Hf3IrAg2Al3 (P-62m), at 12 GPa | r2SCAN meta-GGA | unit cell dimension a: 6.496 angstrom | lattice parameter c: 4.079 angstrom | mass density: 11.41 g/cc | ⟨dNN⟩: 2.584 angstrom | mean bond length between the Ag site and its 9 nearest neighbours: 2.728 angstrom
K₃SiH₇ (P4/mbm) | r2SCAN meta-GGA | unit cell dimension a: 7.447 angstrom | lattice parameter c: 5.489 angstrom | mass density: 1.663 g/cc | ⟨dNN⟩: 2.013 angstrom
Ir₃CuAl₆ (P3m1), -1% (0001) biaxial strain | r2SCAN meta-GGA | unit cell dimension a: 4.122 angstrom | lattice parameter c: 10.32 angstrom | mass density: 8.770 g/cc | ⟨dNN⟩: 2.489 angstrom | min. Al–1NN distance: 2.434 angstrom | maximum distance from Al to its first-shell neighbors: 3.134 angstrom
Ni₅Si (Cmmm), opposite spins on successive (100) layers | r2SCAN meta-GGA | unit cell dimension a: 3.480 angstrom | b-axis lattice constant: 10.21 angstrom | lattice parameter c: 3.518 angstrom | mass density: 8.542 g/cc | ⟨dNN⟩: 2.416 angstrom
YAlC (Cmcm) | r2SCAN meta-GGA | unit cell dimension a: 3.404 angstrom | b-axis lattice constant: 11.44 angstrom | lattice parameter c: 5.048 angstrom | mass density: 4.321 g/cc | ⟨dNN⟩: 2.193 angstrom
RbCuC₂ (P4₂/mmc) | HSE06 hybrid DFT | unit cell dimension a: 4.943 angstrom | lattice parameter c: 8.509 angstrom | mass density: 2.764 g/cc | ⟨dNN⟩: 1.913 angstrom; vs expt.: a = 4.918 Å (X-ray powder diffraction)
Ni3CuAl3 (R3m) | r2SCAN meta-GGA | unit cell dimension a: 2.672 angstrom | lattice parameter c: 42.27 angstrom | mass density: 6.111 g/cc | ⟨dNN⟩: 2.472 angstrom
Ba₂Pd₄AuSb₃ (P-4m2) | r2SCAN meta-GGA | unit cell dimension a: 4.753 angstrom | lattice parameter c: 10.61 angstrom | mass density: 8.742 g/cc | ⟨dNN⟩: 2.864 angstrom
As₂S₂Se (R3m), +0.5% (0001) biaxial strain | HSE06+D3 | unit cell dimension a: 3.654 angstrom | lattice parameter c: 27.44 angstrom | mass density: 4.600 g/cc | ⟨dNN⟩: 2.555 angstrom | min. Se–1NN distance: 2.573 angstrom | maximum distance from Se to its first-shell neighbors: 2.573 angstrom
Ba2SiGeTe6 (P1) | r2SCAN meta-GGA | unit cell dimension a: 5.772 angstrom | b-axis lattice constant: 8.147 angstrom | lattice parameter c: 8.294 angstrom | mass density: 4.973 g/cc | ⟨dNN⟩: 2.736 angstrom
MgCdSn₂O₄ (Pmm2) | r2SCAN+D3(BJ) | unit cell dimension a: 3.509 angstrom | b-axis lattice constant: 8.205 angstrom | lattice parameter c: 4.647 angstrom | mass density: 5.437 g/cc | ⟨dNN⟩: 2.052 angstrom
Rh₃NiAl₆ (Amm2), under 12 GPa | r2SCAN meta-GGA | unit cell dimension a: 4.273 angstrom | b-axis lattice constant: 4.273 angstrom | lattice parameter c: 13.86 angstrom | mass density: 6.946 g/cc | ⟨dNN⟩: 2.490 angstrom | min. Rh–1NN distance: 2.463 angstrom
C2H6N4Se2 (P21/c), at 1.5 GPa | HSE06+D3 | unit cell dimension a: 6.259 angstrom | b-axis lattice constant: 4.548 angstrom | lattice parameter c: 11.65 angstrom | mass density: 2.736 g/cc | ⟨dNN⟩: 1.181 angstrom | min. H–1NN distance: 1.021 angstrom
YCu₂Ga₂ (P4/nmm) | DFT (PBEsol) | unit cell dimension a: 4.072 angstrom | lattice parameter c: 9.945 angstrom | mass density: 7.157 g/cc | ⟨dNN⟩: 2.530 angstrom
ZrTi₂PtSi₄ (Pm), -0.8% (001) biaxial strain | r2SCAN meta-GGA | unit cell dimension a: 4.867 angstrom | b-axis lattice constant: 3.663 angstrom | lattice parameter c: 7.170 angstrom | mass density: 6.422 g/cc | ⟨dNN⟩: 2.456 angstrom | min. Ti–1NN distance: 2.520 angstrom
FeCoNi3 (R3m), at 16 GPa | r2SCAN meta-GGA | unit cell dimension a: 2.423 angstrom | lattice parameter c: 29.88 angstrom | mass density: 9.540 g/cc | ⟨dNN⟩: 2.418 angstrom | min. Ni–1NN distance: 2.412 angstrom | maximum distance from Ni to its first-shell neighbors: 2.455 angstrom